DFT results

formula & space group & case & method & remark & result & lab value \\
\hline
triclinic cupric tungstate & - & - & DFT-r2SCAN & not the ground state & largest spin moment on one atom 0.705 μB & ordered moment 0.67 μB (triclinic cuproscheelite, for Cu) \\
tetragonal intermetallic TaNbSn & I4mm & (100) surface plane, 7.0 Å thick layer & DFT-HSE06 & - & density of states within about 0.2 eV of the Fermi level 0.607 states/eV per atom & - \\
cubic intermetallic Co$_{3}$Ni & Pm-3m & - & DFT-r2SCAN & - & magnetic moment 1.57 μB/atom & - \\
orthorhombic Cu$_{2}$O$_{3}$ (copper sesquioxide) & Cmmm & - & BLYP & - & density of states within about 0.4 eV of the Fermi level 0.690 states/eV per atom; largest spin moment on one atom 0.000 μB & - \\
trigonal Ba$_{3}$ScPb$_{2}$O$_{9}$ (barium scandium lead oxide) & P-3m1 & neutral vacancy on the Ba sublattice (VBa) (site 2 of 2), supercell of 30 atoms & DFT-PBEsol & - & density of states within about 0.4 eV of the Fermi level 0.852 states/eV per atom & - \\
orthorhombic InAlAs$_{2}$ (indium aluminum arsenide) & Amm2 & Sb at the As position (SbAs) (next to 1 As), 1 out of 18 & DFT-r2SCAN & - & density of states within about 0.4 eV of the Fermi level 0.303 states/eV per atom & - \\
triclinic Pt$_{5}$Se$_{8}$Te$_{2}$ & P-1 & - & DFT-r2SCAN & - & density of states within about 0.4 eV of the Fermi level 0.263 states/eV per atom & - \\
TaW7As8 & Cm & - & vdW-DF2 & doubtful: it includes the strain energy of another functional's geometry & formation energy 0.30 eV/atom & - \\
rosiaite-type manganese(II) antimonate & - & neutral native Mn interstitial (Mn$_{\mathrm{i}}$), supercell of 27 atoms & DFT-r2SCAN & - & net spin moment of the cell 20 μB; largest spin moment on one atom 4.303 μB & - \\
MnAs2F12 & - & neutral F vacancy (site 2 of 6) in a sheet, 45-atom cell & LDA+U & doubtful & electron affinity 7.85 eV & - \\
MgYGe & I4/mmm & Sb substituting for Ge, 1 in 10 & DFT-PBEsol & - & density of states within about 0.4 eV of the Fermi level 0.345 states/eV per atom & - \\
rutile titanium(IV) oxide & P4$_{2}$/mnm & Br at the O position (BrO), 1 out of 32 & DFT-r2SCAN & - & net spin moment of the cell 0.996 μB; largest spin moment on one atom 0.159 μB & - \\
orthorhombic TlCuHfS$_{3}$ (thallium copper hafnium sulfide) & Cmcm & - & vdW-DF3-opt2 & doubtful: it includes the strain energy of another functional's geometry & formation energy -1.13 eV/atom & - \\
TaSi2 & P3212 & W substituting for Si, 1 in 18 & DFT-PBEsol & - & density of states within about 0.4 eV of the Fermi level 0.343 states/eV per atom & - \\
monoclinic SnS$_{2}$ (stannic sulfide) & C2/m & P at the S position (PS), 1 out of 24 & rVV10 & - & substitution energy 1.71 eV & - \\
tetragonal intermetallic Ru$_{2}$CoAl$_{2}$ & I4/mmm & (001) surface plane, 14.0 Å thick layer & DFT-PBEsol & - & density of states within about 0.2 eV of the Fermi level 0.862 states/eV per atom; spin polarisation near the Fermi level -26.76 %; largest spin moment on one atom 1.843 μB; magnetocrystalline anisotropy (positive for an easy axis) 0.056 meV/atom; orbital moment of the most magnetic element 0.100 μB & - \\
monoclinic Zr$_{4}$SiC$_{2}$ & P2$_{1}$/m & neutral vacancy on the Zr sublattice (VZr) (16-fold site), 28-atom cell, chemical potentials of the pure elements & MS-B86bl & doubtful: it includes the strain energy of another functional's geometry & formation energy 4.21 eV & - \\
monoclinic intermetallic Sr$_{3}$Pt$_{7}$Au$_{2}$ & C2/m & - & DFT-HSE06 & - & density of states within about 0.4 eV of the Fermi level 0.407 states/eV per atom & - \\
orthorhombic intermetallic TiNb$_{5}$Mo$_{6}$ & Immm & (001) surface plane, 20.3 Å thick layer & DFT (LDA) & doubtful: it includes the strain energy of another functional's geometry & surface energy 3.00 J/m2 & - \\
NiTl2PbO6 & C2 & - & SOGGA11 & - & density of states within about 0.4 eV of the Fermi level 0.566 states/eV per atom & - \\
tetragonal intermetallic Pt$_{8}$In & I4/mmm & (100) surface plane, 16.8 Å thick layer & MACE-MPA-0 (machine-learned potential) & - & surface energy 1.93 J/m2 & - \\
MgHf2Ir3 & P4/mmm & (101) surface, 12.0 Å film & r2SCAN+SOC & - & calculated band gap 0.00 eV & - \\
monoclinic intermetallic Mg$_{3}$Pt$_{4}$Zn & C2/m & In at the Zn position (InZn), 1 out of 4 & DFT-HSE06 & - & substitution energy 0.09 eV & - \\
La3YSc2O9 & Cm & neutral Sc vacancy (4-fold site), 45-atom cell & SOGGA & doubtful: the moment doesn't fit the electron count, so bands are partly filled on this k-mesh & net spin moment of the cell 1.992 μB; largest spin moment on one atom 0.439 μB & - \\
cubic intermetallic Sc$_{2}$AgGa & Fm-3m & neutral C in an interstitial position (C$_{\mathrm{i}}$), supercell of 32 atoms & DFT-r2SCAN & - & largest shift of a host atom 0.478 Å & - \\
FeCo6P4 & P-6m2 & neutral Co vacancy (4-fold site), 33-atom cell & PBEsol+DMFT & not the ground state & largest lasting moment of a d shell in the paramagnet 2.359 μB; largest instantaneous moment of a d shell 2.592 μB & - \\
Ca2CoC2N2 & Ibam & Ga substituting for Co, 1 in 4 & r2SCAN+rVV10 & - & substitution energy 2.55 eV & - \\
orthorhombic intermetallic MgIn$_{2}$ZnSn$_{2}$ & Ibam & - & DFT-HSE06 & - & calculated band gap 0.00 eV & - \\
tetragonal intermetallic Mn$_{3}$NiSn$_{8}$ & P422 & - & DFT-r2SCAN & not the ground state & volume 20.8 Å³/atom & - \\
tetragonal AgCuSb (silver copper antimonide) & P4/nmm & (100) surface plane, 12.5 Å thick layer & vdW-DF3-opt2 & - & density of states within about 0.2 eV of the Fermi level 0.355 states/eV per atom & - \\
tetragonal intermetallic SrMgPt$_{2}$Sn & I-4m2 & (100) surface plane, 6.5 Å thick layer & DFT-r2SCAN & - & work function 3.58 eV & - \\
orthorhombic LaAuS$_{2}$ (lanthanum gold sulfide) & Pbcm & - & HSEsol & - & calculated widest gap near the Fermi level 2.022 eV; calculated gap between filled and empty levels 2.022 eV & - \\